First-principles data

lead metastannate (space group P4mm) / PBE0 / calculated smallest valence-to-conduction band gap at the same k-point: 4.870 eV; vs observed: PbSnO3 (Fd-3m): band gap = 2.8 eV (powder, UV-vis diffuse reflectance)